Calculated properties

r²SCAN gives ordered Cd0.5Zn0.5O (space group P-6m2, #187) (keeping the MgZnO2 lattice) (remark: doubtful: the gap is so narrow that the bands may be crossed or inverted) a calculated smallest direct gap of 0.599 eV.

SevenNet-l3i5 (machine-learned potential) predicts that Cs2HgPBr6 (space group P4/mmm, #123) (remark: without LO-TO splitting) has a highest zone-center phonon of 216 cm⁻¹.

HSE predicts that TaSbO5 (space group I4mm, #107) (under 20 GPa) has a calculated smallest direct gap of 2.965 eV.

In the lab, Nb2O5 (C2/c) shows a volume of 11.91 Å³/atom (diffraction). GGA-PBE gives Nb2O5 (space group Pbam, #55) a volume of 18 Å³ per atom.

non-SCC DFTB+LJ (tight binding) gives BN (space group Fm-3m, #225) (remark: doubtful: it includes the strain energy of another functional's geometry) an energy relative to the P63/mmc structure of 2892 meV/atom.

PET-OMat-S (machine-learned potential) gives Ge3As4 (space group P-43m, #215) a shear modulus (Hill average) of 28.13 GPa, a Young's modulus (Hill average) of 68.86 GPa, an elastic constant C11 of 66.92 GPa, an elastic constant C12 of 28.88 GPa, an elastic constant C44 of 36.57 GPa and a Poisson's ratio (Hill average) of 0.224.

GGA-PBE gives Li6WO6 (space group R-3, #148) a volume of 10 Å³ per atom.

DFT-LDA gives ZrSiO4 (space group F-43m, #216) ((110) in-plane biaxial strain of -1.5%) an energy relative to the unstrained cell of 3.282 meV/atom and a mean in-plane stress, positive in tension of -1.499 GPa.

Experimentally, CdSe (P63mc) has a formation enthalpy of -142 kJ/mol (α, 298.15 K, third-law evaluation of vapour pressures, Knudsen torsion effusion). PET-OMat-S (machine-learned potential) gives wurtzite CdSe (space group P63mc) a formation energy of -0.6 eV per atom.

GGA-PBEsol predicts that Fe2RuNi2 (space group R-3m, #166) has a density of states within about 0.2 eV of the Fermi level of 1.150 states/eV per atom, a spin polarisation near the Fermi level of -23.30 % and a largest spin moment on one atom of 2.132 μB.

Experimentally, HfN (B1, Fm-3m) has a formation enthalpy of -88.2 kcal/mol, or -1.91 eV/atom (298 K). PET-MAD-S 1.6 (machine-learned potential) predicts that HfN (space group P-6m2) has a formation energy of -1.6 eV per atom.

GGA-PBE predicts that GeSi3C3Sn (space group Pm) (+0.75% uniaxial strain along [001]) has a volume of 14 Å³ per atom.

GGA-PBEsol predicts that Zr3Si3N8 (space group R-3m) (on the lattice of Zr3Ge3N8) (remark: without LO-TO splitting) has a highest zone-center phonon of 796 cm⁻¹.

DFT-LDA predicts that MoAg (space group Cmmm, #65) (uniaxial [100] strain of +2.4%) has a density of states within about 0.2 eV of the Fermi level of 0.666 states/eV per atom and a mean Fermi velocity of 5.894 10⁵ m/s.

SevenNet-0 (machine-learned potential) predicts that RuCo2PtAl4 (space group Cmmm) has a bulk modulus of 194 GPa.

MACE-MPA-0 (machine-learned potential) predicts that BaCuTiO4 (space group I4mm, #107) has a volume of 13 Å³ per atom.